Calculated properties

Task: estimate the r2SCAN+rVV10 shifted to the HSE06 gap result for Na2ThAs2 (space group P-3m1).
Answer: long-wavelength index of refraction 3.01, ε∞ 9.06, n at 589 nm 4.24, long-wavelength Δn 0.374, 589 nm birefringence 0.948 and photon energy at which the direct absorption coefficient reaches 1 μm⁻¹ 2.09 eV

Task: estimate the r2SCAN shifted to the HSE06 gap result for tetragonal CaAgZnF₆ (space group P4₂nm).
Answer: long-wavelength index of refraction 1.64, ε∞ 2.68, n at 589 nm 1.73, long-wavelength Δn 0.066, 589 nm birefringence 0.117 and photon energy at which the direct absorption coefficient reaches 1 μm⁻¹ 2.49 eV

Q: What does r2SCAN+rVV10 shifted to the HSE06 gap give for IrF4 (space group P21/c)?
A: The long-wavelength index of refraction is 2.12, the ε∞ is 4.50, the n at 589 nm is 2.81, the long-wavelength Δn is 0.249, the 589 nm birefringence is 1.011 and the photon energy at which the direct absorption coefficient reaches 1 μm⁻¹ is 2.05 eV.

Q: What does r2SCAN shifted to the HSE06 gap give for Ca2InNbO6 (space group P21/c)?
A: The long-wavelength index of refraction is 2.04, the ε∞ is 4.15, the n at 589 nm is 2.09, the long-wavelength Δn is 0.020, the 589 nm birefringence is 0.023 and the V-number is 31.

Task: estimate the r2SCAN shifted to the HSE06 gap result for tetragonal K₂CaNb₂O₇ (space group I4/mmm).
Answer: long-wavelength index of refraction 2.01, ε∞ 4.06, n at 589 nm 2.07, long-wavelength Δn 0.063, 589 nm birefringence 0.061 and V-number 25

Task: estimate the r2SCAN+U shifted to the HSE06 gap result for monoclinic BaCoTaO₅ (space group C2/c).
Answer: long-wavelength index of refraction 2.10, ε∞ 4.42, n at 589 nm 2.21, long-wavelength Δn 0.115, 589 nm birefringence 0.167 and V-number 11

Task: estimate the r2SCAN+U shifted to the HSE06 gap result for trigonal FePdSbO₆ (space group P-31c).
Answer: long-wavelength index of refraction 2.48, ε∞ 6.13, n at 589 nm 2.66, long-wavelength Δn 0.151, 589 nm birefringence 0.163 and V-number 9.3

Q: What does r2SCAN+rVV10 shifted to the HSE06 gap give for triclinic C₂₀H₂₆CoF₈N₄O₁₀ (space group P-1)?
A: The long-wavelength index of refraction is 1.51, the ε∞ is 2.28, the n at 589 nm is 1.52, the long-wavelength Δn is 0.099, the 589 nm birefringence is 0.103 and the V-number is 72.

Task: estimate the r2SCAN shifted to the HSE06 gap result for hexagonal RaSr₂Y₆O₁₂ (space group P-6).
Answer: long-wavelength index of refraction 1.93, ε∞ 3.72, n at 589 nm 1.96, long-wavelength Δn 0.023, 589 nm birefringence 0.024 and V-number 42

Q: What does r2SCAN+rVV10 shifted to the HSE06 gap give for Sr(SH)I (space group P63mc)?
A: The long-wavelength index of refraction is 1.87, the ε∞ is 3.50, the n at 589 nm is 1.92, the long-wavelength Δn is 0.006, the 589 nm birefringence is 0.010 and the V-number is 27.

Task: estimate the r2SCAN+rVV10 shifted to the HSE06 gap result for orthorhombic Ge₃TeSe₂ (space group Cmc2₁).
Answer: long-wavelength index of refraction 3.31, ε∞ 11.0, n at 589 nm 5.31, long-wavelength Δn 1.260, 589 nm birefringence 4.746 and photon energy at which the direct absorption coefficient reaches 1 μm⁻¹ 1.79 eV

Q: What does r2SCAN+rVV10 shifted to the HSE06 gap give for monoclinic CuOsBr₆ (space group C2/m)?
A: The long-wavelength index of refraction is 2.50, the ε∞ is 6.26, the n at 589 nm is 2.94, the long-wavelength Δn is 0.163, the 589 nm birefringence is 1.782 and the photon energy at which the direct absorption coefficient reaches 1 μm⁻¹ is 1.67 eV.

Q: What does r2SCAN+U shifted to the HSE06 gap give for Rb2MnCl2F2 (space group I4/mmm)?
A: The long-wavelength index of refraction is 1.60, the ε∞ is 2.55, the n at 589 nm is 1.61, the long-wavelength Δn is 0.038, the 589 nm birefringence is 0.041 and the V-number is 56.

Task: estimate the r2SCAN shifted to the HSE06 gap result for KTlOs2O8 (space group C2/m).
Answer: long-wavelength index of refraction 1.87, ε∞ 3.48, n at 589 nm 1.92, long-wavelength Δn 0.082, 589 nm birefringence 0.204 and photon energy at which the direct absorption coefficient reaches 1 μm⁻¹ 1.77 eV

Q: What does r2SCAN+rVV10 shifted to the HSE06 gap give for N (space group P42/mnm)?
A: The long-wavelength index of refraction is 1.36, the ε∞ is 1.84, the n at 589 nm is 1.36, the long-wavelength Δn is 0.131, the 589 nm birefringence is 0.135 and the V-number is 79.
As measured, N2 (Pa-3) has an electronic permittivity of 1.51 (11 K, THz pulsed spectroscopy and FTIR). As measured, N2 (solid) has a refractive index of 1.22 (4 K).

Q: What does r2SCAN+rVV10 shifted to the HSE06 gap give for monoclinic RbSrVSe₄ (space group P2₁/m)?
A: The long-wavelength index of refraction is 2.48, the ε∞ is 6.13, the n at 589 nm is 3.09, the long-wavelength Δn is 0.136, the 589 nm birefringence is 0.577 and the photon energy at which the direct absorption coefficient reaches 1 μm⁻¹ is 2.14 eV.

Task: estimate the r2SCAN+rVV10 shifted to the HSE06 gap result for monoclinic C₁₃H₁₈BrNO (space group P2₁).
Answer: long-wavelength index of refraction 1.69, ε∞ 2.87, n at 589 nm 1.72, long-wavelength Δn 0.129, 589 nm birefringence 0.144 and V-number 35

Q: What does r2SCAN shifted to the HSE06 gap give for trigonal Cs₂PtC₂ (space group P-3m1)?
A: The long-wavelength index of refraction is 2.46, the ε∞ is 6.06, the long-wavelength Δn is 1.173, the 589 nm birefringence is 4.523, the photon energy at which the direct absorption coefficient reaches 1 μm⁻¹ is 2.00 eV and the computed optical absorption onset relative to Eg is 0.07 eV.

Q: What does r2SCAN shifted to the HSE06 gap give for YAg2ScSe4 (space group P2/m)?
A: The long-wavelength index of refraction is 2.78, the ε∞ is 7.74, the n at 589 nm is 3.08, the long-wavelength Δn is 0.113, the 589 nm birefringence is 0.201 and the photon energy at which the direct absorption coefficient reaches 1 μm⁻¹ is 2.66 eV.

Q: What does r2SCAN shifted to the HSE06 gap give for Rb2PuF6 (space group P-3m1)?
A: The long-wavelength index of refraction is 1.50, the ε∞ is 2.24, the n at 589 nm is 1.51, the long-wavelength Δn is 0.038, the 589 nm birefringence is 0.041 and the V-number is 78.

Task: estimate the r2SCAN shifted to the HSE06 gap result for orthorhombic SrLa₃VO₈ (space group Cmcm).
Answer: long-wavelength index of refraction 1.97, ε∞ 3.88, n at 589 nm 2.01, long-wavelength Δn 0.025, 589 nm birefringence 0.027 and V-number 32

Q: What does r2SCAN shifted to the HSE06 gap give for yavapaiite-type BaGe(PO₄)₂?
A: The long-wavelength index of refraction is 1.66, the ε∞ is 2.75, the n at 589 nm is 1.67, the long-wavelength Δn is 0.035, the 589 nm birefringence is 0.036 and the V-number is 75.

Q: What does r2SCAN shifted to the HSE06 gap give for CaAgZn2F8 (space group I-4m2)?
A: The long-wavelength index of refraction is 1.63, the ε∞ is 2.66, the n at 589 nm is 1.75, the long-wavelength Δn is 0.159, the 589 nm birefringence is 0.255 and the photon energy at which the direct absorption coefficient reaches 1 μm⁻¹ is 2.63 eV.

Q: What does r2SCAN shifted to the HSE06 gap give for monoclinic Na₄P₄O₁₂·4H₂O?
A: The long-wavelength index of refraction is 1.48, the ε∞ is 2.18, the n at 589 nm is 1.49, the long-wavelength Δn is 0.023, the 589 nm birefringence is 0.024 and the V-number is 82.
When it is measured, the refractive index is 1.517 (at 589 nm, greatest principal value).

Q: What does r2SCAN shifted to the HSE06 gap give for CsCO (space group I4/mmm)?
A: The long-wavelength index of refraction is 1.78, the ε∞ is 3.18, the n at 589 nm is 1.83, the long-wavelength Δn is 0.308, the 589 nm birefringence is 0.335 and the V-number is 24.

Q: What does r2SCAN+rVV10 shifted to the HSE06 gap give for PbCm2Br2 (space group P-3m1)?
A: The long-wavelength index of refraction is 3.71, the ε∞ is 13.8, the n at 589 nm is 2.39, the long-wavelength Δn is 1.110, the 589 nm birefringence is 1.350 and the photon energy at which the direct absorption coefficient reaches 1 μm⁻¹ is 0.70 eV.

Q: What does r2SCAN+U+rVV10 shifted to the HSE06 gap give for monoclinic RbMgNiCl₆ (space group C2)?
A: The long-wavelength index of refraction is 1.98, the ε∞ is 3.94, the n at 589 nm is 1.24, the long-wavelength Δn is 0.501, the 589 nm birefringence is 0.657 and the photon energy at which the direct absorption coefficient reaches 1 μm⁻¹ is 1.49 eV.

Task: estimate the r2SCAN shifted to the HSE06 gap result for hexagonal ZnMoN₂ (space group P6₃/mmc).
Answer: long-wavelength index of refraction 3.47, ε∞ 12.1, n at 589 nm 3.92, long-wavelength Δn 0.628, 589 nm birefringence 0.959 and photon energy at which the direct absorption coefficient reaches 1 μm⁻¹ 2.37 eV

Task: estimate the r2SCAN+U shifted to the HSE06 gap result for triclinic Ba₂Cu₂NiF₁₂ (space group P-1).
Answer: long-wavelength index of refraction 1.90, ε∞ 3.59, n at 589 nm 1.41, long-wavelength Δn 0.284, 589 nm birefringence 0.778 and photon energy at which the direct absorption coefficient reaches 1 μm⁻¹ 1.54 eV

Task: estimate the r2SCAN+rVV10 shifted to the HSE06 gap result for Rb2PdI2Br2 (space group Pmm2).
Answer: long-wavelength index of refraction 1.89, ε∞ 3.58, n at 589 nm 2.00, long-wavelength Δn 0.310, 589 nm birefringence 0.430 and photon energy at which the direct absorption coefficient reaches 1 μm⁻¹ 2.80 eV

Q: What does r2SCAN+rVV10 shifted to the HSE06 gap give for triclinic C₄H₁₄F₄N₂O₂V (space group P-1)?
A: The long-wavelength index of refraction is 1.57, the ε∞ is 2.47, the n at 589 nm is 1.58, the long-wavelength Δn is 0.097, the 589 nm birefringence is 0.103 and the V-number is 74.

Task: estimate the r2SCAN+U shifted to the HSE06 gap result for hodgkinsonite (Zn₂MnSiO₄(OH)₂).
Answer: long-wavelength index of refraction 1.71, ε∞ 2.94, n at 589 nm 1.74, long-wavelength Δn 0.016, 589 nm birefringence 0.018 and V-number 43
Experiment gives it a refractive index of 1.742 (hodgkinsonite, at 589 nm) and a size of the birefringence of 0.024 (hodgkinsonite).